Calculated properties

Compound; Symmetry; Case; measured; Theory; Result
MoTa3Hf2C6; P-3m1; -; -; PBEsol; "single-crystal elastic constant C33 549.5 GPa; single-crystal elastic constant C44 257.2 GPa; Poisson's ratio from the Hill-averaged bulk and shear moduli 0.220; polycrystalline longitudinal elastic wave velocity vl 6.745 km/s; S-wave velocity of the polycrystalline material 4.043 km/s; elastic-constant Debye temperature TD 595.5 K"
InRe; P6/mmm; -; -; HSE06; "single-crystal elastic constant C33 295.6 GPa; single-crystal elastic constant C44 50.67 GPa; Poisson's ratio from the Hill-averaged bulk and shear moduli 0.296; polycrystalline longitudinal elastic wave velocity vl 4.762 km/s; S-wave velocity of the polycrystalline material 2.564 km/s; elastic-constant Debye temperature TD 312.6 K"
Mo2ZrN; P4/nmm; -; -; HSE06; "single-crystal elastic constant C33 482.9 GPa; single-crystal elastic constant C44 99.09 GPa; Poisson's ratio from the Hill-averaged bulk and shear moduli 0.279; polycrystalline longitudinal elastic wave velocity vl 7.110 km/s; S-wave velocity of the polycrystalline material 3.939 km/s; elastic-constant Debye temperature TD 544.8 K"
CaZnAl6; P4/mmm; -; -; PBEsol; "single-crystal elastic constant C33 94.98 GPa; single-crystal elastic constant C44 35.37 GPa; Poisson's ratio from the Hill-averaged bulk and shear moduli 0.335; polycrystalline longitudinal elastic wave velocity vl 5.801 km/s; S-wave velocity of the polycrystalline material 2.887 km/s; elastic-constant Debye temperature TD 358.3 K"
AlInCu2Pt2Ti2; P-4m2; -; -; PBEsol; "single-crystal elastic constant C33 188.6 GPa; single-crystal elastic constant C44 91.24 GPa; Poisson's ratio from the Hill-averaged bulk and shear moduli 0.384; polycrystalline longitudinal elastic wave velocity vl 4.639 km/s; S-wave velocity of the polycrystalline material 2.011 km/s; elastic-constant Debye temperature TD 275.3 K"
Ru2HfSc2; P-3m1; -; -; HSE06; "single-crystal elastic constant C33 130.6 GPa; single-crystal elastic constant C44 55.56 GPa; Poisson's ratio from the Hill-averaged bulk and shear moduli 0.369; polycrystalline longitudinal elastic wave velocity vl 4.581 km/s; S-wave velocity of the polycrystalline material 2.085 km/s; elastic-constant Debye temperature TD 260.4 K"
AgPt2Zn2Ga2; R-3m; -; -; PBEsol; "single-crystal elastic constant C33 202.5 GPa; single-crystal elastic constant C44 35.39 GPa; Poisson's ratio from the Hill-averaged bulk and shear moduli 0.354; polycrystalline longitudinal elastic wave velocity vl 4.142 km/s; S-wave velocity of the polycrystalline material 1.968 km/s; elastic-constant Debye temperature TD 263.6 K"
Cd5Se4Te; I4/mmm; -; -; PBEsol; "single-crystal elastic constant C33 112.5 GPa; single-crystal elastic constant C44 24.93 GPa; Poisson's ratio from the Hill-averaged bulk and shear moduli 0.308; polycrystalline longitudinal elastic wave velocity vl 3.846 km/s; S-wave velocity of the polycrystalline material 2.026 km/s; elastic-constant Debye temperature TD 236.2 K"
BiAg3Se4; I-42m; -; -; PBEsol; "single-crystal elastic constant C33 60.26 GPa; single-crystal elastic constant C44 14.61 GPa; Poisson's ratio from the Hill-averaged bulk and shear moduli 0.417; polycrystalline longitudinal elastic wave velocity vl 3.235 km/s; S-wave velocity of the polycrystalline material 1.218 km/s; elastic-constant Debye temperature TD 136.7 K"
MgLi2GeSe4; I-4; -; -; PBEsol; "single-crystal elastic constant C33 43.79 GPa; single-crystal elastic constant C44 19.43 GPa; maximum phonon frequency at Γ (simulation cell) 360.9 cm^-1; Poisson's ratio from the Hill-averaged bulk and shear moduli 0.336; polycrystalline longitudinal elastic wave velocity vl 3.724 km/s; S-wave velocity of the polycrystalline material 1.850 km/s"
AuK5O2S; P4/mmm; -; -; PBEsol; "single-crystal elastic constant C33 78.33 GPa; single-crystal elastic constant C44 7.40 GPa; Poisson's ratio from the Hill-averaged bulk and shear moduli 0.302; polycrystalline longitudinal elastic wave velocity vl 3.768 km/s; S-wave velocity of the polycrystalline material 2.006 km/s; elastic-constant Debye temperature TD 222.4 K"
LiAsN2; I-42d; -; -; HSE06; "single-crystal elastic constant C33 165.6 GPa; single-crystal elastic constant C44 124.4 GPa; Poisson's ratio from the Hill-averaged bulk and shear moduli 0.235; polycrystalline longitudinal elastic wave velocity vl 7.134 km/s; S-wave velocity of the polycrystalline material 4.198 km/s; elastic-constant Debye temperature TD 627.0 K"
La2CaSiN; P4/mmm; -; -; PBEsol; "single-crystal elastic constant C33 137.1 GPa; single-crystal elastic constant C44 45.93 GPa; Poisson's ratio from the Hill-averaged bulk and shear moduli 0.239; polycrystalline longitudinal elastic wave velocity vl 5.223 km/s; S-wave velocity of the polycrystalline material 3.060 km/s; elastic-constant Debye temperature TD 353.6 K"
NbHfAsP; P-6m2; -; -; PBEsol; "single-crystal elastic constant C33 258.2 GPa; single-crystal elastic constant C44 141.3 GPa; Poisson's ratio from the Hill-averaged bulk and shear moduli 0.262; polycrystalline longitudinal elastic wave velocity vl 5.581 km/s; S-wave velocity of the polycrystalline material 3.169 km/s; elastic-constant Debye temperature TD 404.2 K"
Ni4Nb; I4/m; -; -; HSE06; "single-crystal elastic constant C33 289.5 GPa; single-crystal elastic constant C44 110.4 GPa; Poisson's ratio from the Hill-averaged bulk and shear moduli 0.347; polycrystalline longitudinal elastic wave velocity vl 5.885 km/s; S-wave velocity of the polycrystalline material 2.847 km/s; elastic-constant Debye temperature TD 419.9 K"
RuPdCaGe2; I-4m2; -; -; HSE06; "single-crystal elastic constant C33 172.5 GPa; single-crystal elastic constant C44 57.35 GPa; Poisson's ratio from the Hill-averaged bulk and shear moduli 0.257; polycrystalline longitudinal elastic wave velocity vl 5.231 km/s; S-wave velocity of the polycrystalline material 2.990 km/s; elastic-constant Debye temperature TD 376.8 K"
Au2IrMg3; P4/mmm; -; -; vdW-DF-cx; "single-crystal elastic constant C33 124.0 GPa; single-crystal elastic constant C44 77.20 GPa; Poisson's ratio from the Hill-averaged bulk and shear moduli 0.312; polycrystalline longitudinal elastic wave velocity vl 4.005 km/s; S-wave velocity of the polycrystalline material 2.093 km/s; elastic-constant Debye temperature TD 273.8 K"
PtFeSrP2; I-4m2; -; -; HSE06; "single-crystal elastic constant C33 109.6 GPa; single-crystal elastic constant C44 39.91 GPa; Poisson's ratio from the Hill-averaged bulk and shear moduli 0.257; polycrystalline longitudinal elastic wave velocity vl 4.804 km/s; S-wave velocity of the polycrystalline material 2.749 km/s; elastic-constant Debye temperature TD 349.9 K"
W3Ta; P4/nmm; -; -; PBEsol; "single-crystal elastic constant C33 483.4 GPa; single-crystal elastic constant C44 128.1 GPa; Poisson's ratio from the Hill-averaged bulk and shear moduli 0.299; polycrystalline longitudinal elastic wave velocity vl 5.014 km/s; S-wave velocity of the polycrystalline material 2.685 km/s; elastic-constant Debye temperature TD 353.6 K"
HfLa2CaO6; R3; -; -; r2SCAN; "single-crystal elastic constant C33 127.0 GPa; single-crystal elastic constant C44 59.07 GPa; Poisson's ratio from the Hill-averaged bulk and shear moduli 0.280; polycrystalline longitudinal elastic wave velocity vl 5.411 km/s; S-wave velocity of the polycrystalline material 2.992 km/s; elastic-constant Debye temperature TD 403.9 K"
CaAg2GaGe; I4mm; -; -; HSE06; "single-crystal elastic constant C33 102.2 GPa; single-crystal elastic constant C44 28.33 GPa; Poisson's ratio from the Hill-averaged bulk and shear moduli 0.327; polycrystalline longitudinal elastic wave velocity vl 3.939 km/s; S-wave velocity of the polycrystalline material 1.998 km/s; elastic-constant Debye temperature TD 242.3 K"
Zn3Rh2PtZr3; P-62m; -; -; PBEsol; "single-crystal elastic constant C33 174.6 GPa; single-crystal elastic constant C44 65.52 GPa; Poisson's ratio from the Hill-averaged bulk and shear moduli 0.365; polycrystalline longitudinal elastic wave velocity vl 4.795 km/s; S-wave velocity of the polycrystalline material 2.208 km/s; elastic-constant Debye temperature TD 290.4 K"
AlVTa2N2; P4/nmm; -; -; PBEsol; "single-crystal elastic constant C33 266.0 GPa; single-crystal elastic constant C44 123.4 GPa; Poisson's ratio from the Hill-averaged bulk and shear moduli 0.267; polycrystalline longitudinal elastic wave velocity vl 5.988 km/s; S-wave velocity of the polycrystalline material 3.376 km/s; elastic-constant Debye temperature TD 492.4 K"
Ga2MgSc3; P4/mmm; -; -; PBEsol; "single-crystal elastic constant C33 83.23 GPa; single-crystal elastic constant C44 74.18 GPa; Poisson's ratio from the Hill-averaged bulk and shear moduli 0.277"
Al3PdLa3Si2; P-62m; -; -; PBEsol; "single-crystal elastic constant C33 156.6 GPa; single-crystal elastic constant C44 76.14 GPa; Poisson's ratio from the Hill-averaged bulk and shear moduli 0.270; polycrystalline longitudinal elastic wave velocity vl 4.990 km/s; S-wave velocity of the polycrystalline material 2.801 km/s; elastic-constant Debye temperature TD 333.8 K"
Ca3MgAg2; P4/mmm; -; -; PBEsol; "single-crystal elastic constant C33 38.87 GPa; single-crystal elastic constant C44 19.56 GPa; direction-averaged Drude plasma frequency 5.360 eV; intraband plasma energy for polarisation parallel to the basal plane 5.465 eV; c-axis Drude plasma frequency 5.144 eV; bulk resistivity × MFP, directional mean 11.45 10⁻¹⁶ Ω m²"
wurtzite zinc selenide; -; under 2 GPa pressure; "ZnSe (F-43m) at ambient pressure: Poisson's ratio = 0.306 (polycrystal, ultrasonic pulse-echo overlap), longitudinal speed of sound = 4.27 km/s (298 K), transverse speed of sound = 2.46 km/s; ZnSe (cubic, F-43m) at ambient pressure: Debye temperature = 273 K (300 K)"; PBEsol; "single-crystal elastic constant C33 135.3 GPa; single-crystal elastic constant C44 22.88 GPa; Poisson's ratio from the Hill-averaged bulk and shear moduli 0.334; polycrystalline longitudinal elastic wave velocity vl 4.485 km/s; S-wave velocity of the polycrystalline material 2.242 km/s; elastic-constant Debye temperature TD 268.1 K"
Al3Pt2Nb; P4/mmm; -; -; PBEsol; "single-crystal elastic constant C33 232.8 GPa; single-crystal elastic constant C44 92.34 GPa; direction-averaged Drude plasma frequency 4.075 eV; intraband plasma energy for polarisation parallel to the basal plane 3.970 eV; c-axis Drude plasma frequency 4.277 eV; bulk resistivity × MFP, directional mean 15.70 10⁻¹⁶ Ω m²"
Au2TaScCa; I-4m2; -; -; PBEsol; "single-crystal elastic constant C33 131.6 GPa; single-crystal elastic constant C44 24.39 GPa; direction-averaged Drude plasma frequency 1.509 eV; intraband plasma energy for polarisation parallel to the basal plane 1.434 eV; c-axis Drude plasma frequency 1.649 eV; bulk resistivity × MFP, directional mean 41.79 10⁻¹⁶ Ω m²"
CaCo2GeP; I4mm; -; -; PBEsol; "single-crystal elastic constant C33 159.0 GPa; single-crystal elastic constant C44 91.61 GPa; direction-averaged Drude plasma frequency 3.589 eV; intraband plasma energy for polarisation parallel to the basal plane 3.320 eV; c-axis Drude plasma frequency 4.075 eV; bulk resistivity × MFP, directional mean 13.81 10⁻¹⁶ Ω m²"
Ta2SrBaO6; P4/mmm; -; -; vdW-DF2; "single-crystal elastic constant C33 315.9 GPa; single-crystal elastic constant C44 63.62 GPa; Poisson's ratio from the Hill-averaged bulk and shear moduli 0.289; polycrystalline longitudinal elastic wave velocity vl 5.897 km/s; S-wave velocity of the polycrystalline material 3.211 km/s; elastic-constant Debye temperature TD 438.2 K"
CuAuBa2; P4/mmm; -; -; PBEsol; "single-crystal elastic constant C33 52.73 GPa; single-crystal elastic constant C44 14.22 GPa; direction-averaged Drude plasma frequency 5.179 eV; intraband plasma energy for polarisation parallel to the basal plane 5.238 eV; c-axis Drude plasma frequency 5.058 eV; bulk resistivity × MFP, directional mean 11.23 10⁻¹⁶ Ω m²"